Pb<sub>4</sub>CdTe<sub>5</sub> in I4/mmm, no. 139, -1% (001) biaxial strain
functional: PET-OMAD-S (machine-learned potential)
volume per atom: 31.6 Å³ per atom

Sn3SSe2Te3 in P3m1
functional: rev-vdW-DF2
volume per atom: 28.1 Å³ per atom

K<sub>2</sub>SI<sub>3</sub>Br<sub>3</sub> in Fmm2, no. 42, +1.6% (001) biaxial strain
functional: HSE06
volume per atom: 36.4 Å³ per atom

PuNTe in P4/nmm, no. 129
functional: GGA-PBEsol
volume per atom: 18.3 Å³ per atom

B<sub>2</sub>Al<sub>4</sub>N<sub>3</sub>As<sub>3</sub> in Cm, no. 8
functional: PET-OMAD-S (machine-learned potential)
volume per atom: 14.9 Å³ per atom

Pd6PTe2 in I4mm
functional: HSE12
volume per atom: 18.1 Å³ per atom

Li<sub>2</sub>Lu<sub>2</sub>Pd<sub>2</sub>SnSi in R3m, no. 160
functional: PET-OMat-S (machine-learned potential)
volume per atom: 17.3 Å³ per atom

LiZrPtIn in P4/nmm, no. 129
functional: MACE-MPA-0 (machine-learned potential)
volume per atom: 18.5 Å³ per atom

Ag<sub>4</sub>In<sub>2</sub>SnSb in Pm, no. 6
functional: r²SCAN
volume per atom: 22.3 Å³ per atom

Pt<sub>3</sub>Ga<sub>2</sub> in P-3m1, no. 164
functional: PET-MAD-S 1.6 (machine-learned potential)
remark: doubtful: this method may have relaxed the cell to another structure than the given one
volume per atom: 16.1 Å³ per atom

RbSbV<sub>2</sub>O<sub>6</sub> in I-42m, no. 121, at p = 3 GPa
functional: r²SCAN
volume per atom: 11.2 Å³ per atom

LuAuSi in P-6m2, no. 187, uniaxially strained by +2.25% along [0001]
functional: MS0
volume per atom: 18.7 Å³ per atom
experiment: unstrained LuAuSi (P-6m2): volume = 18.79 Å³/atom (diffraction)

Co<sub>3</sub>Ga<sub>2</sub>Al in I4/mmm, no. 139, I4/mmm-type order, 56% pairs of dissimilar atoms
functional: GGA-PBEsol
volume per atom: 11.4 Å³ per atom

C<sub>3</sub>H<sub>6</sub>Se in P2<sub>1</sub>/c, no. 14
functional: r2SCAN+D4
volume per atom: 9.7 Å³ per atom

VAu<sub>3</sub> in Pm-3m, no. 221
functional: LDA
volume per atom: 16.2 Å³ per atom

Ti<sub>2</sub>S<sub>3</sub>Se in P3m1, no. 156
functional: r2SCAN+D3(BJ)
volume per atom: 19.5 Å³ per atom

NbPtCo<sub>2</sub> in Amm2, no. 38
functional: PET-OMat-S (machine-learned potential)
volume per atom: 13.5 Å³ per atom

NbCr<sub>2</sub>Se<sub>5</sub>S in Cm, no. 8
functional: rev-vdW-DF2
volume per atom: 20.1 Å³ per atom

TiW<sub>5</sub> in C2/m, no. 12
functional: HSE12s
volume per atom: 15.7 Å³ per atom

TiPtSe<sub>2</sub>Te<sub>2</sub> in Cm, no. 8
functional: rev-vdW-DF2
volume per atom: 23.8 Å³ per atom

LiLa<sub>2</sub>AuO<sub>2</sub>S<sub>2</sub> in P-4m2, no. 115
functional: TM
volume per atom: 17.6 Å³ per atom

Zr<sub>2</sub>CoNiSi<sub>2</sub> in C2/m, no. 12, uniaxially strained by -1.5% along [100]
functional: r²SCAN
volume per atom: 14.6 Å³ per atom

Mg5Zr3 in I4/mmm, -3% biaxial strain in the (001) plane
functional: MACE-MPA-0 (machine-learned potential)
volume per atom: 21.7 Å³ per atom

rock-salt PbTe in Fm-3m
functional: LDA
volume per atom: 32.2 Å³ per atom
experiment: volume = 33.73 Å³/atom (diffraction)

BaSiOSe2 in P212121
functional: r²SCAN
volume per atom: 25.4 Å³ per atom

Li<sub>3</sub>NbS<sub>2</sub>Se<sub>2</sub> in Cmm2, no. 35, +1.6% (100) biaxial strain
functional: PET-OMat-S (machine-learned potential)
volume per atom: 30.1 Å³ per atom

Hf<sub>2</sub>TlC in P6<sub>3</sub>/mmc, no. 194, uniaxially strained by -1.5% along [0001]
functional: r²SCAN
volume per atom: 17.5 Å³ per atom

K3Rb3H4Cl2 in C2
functional: GGA-PBEsol
volume per atom: 27.5 Å³ per atom

In<sub>6</sub>S<sub>7</sub> in P2<sub>1</sub>/m, no. 11, uniaxially strained by -1.6% along [010]
functional: r²SCAN
volume per atom: 23.3 Å³ per atom
experiment: unstrained In6S7 (P21/m): volume = 22.86 Å³/atom (diffraction)

wolframite-type ScTaO<sub>4</sub>
functional: r²SCAN
volume per atom: 11.7 Å³ per atom

Sr4In2Ag6Sn3Ge5 in Fmm2
functional: r²SCAN
volume per atom: 23.7 Å³ per atom

Cu<sub>2</sub>SiSe<sub>4</sub> in I-42m, no. 121
functional: SOGGA
volume per atom: 20.6 Å³ per atom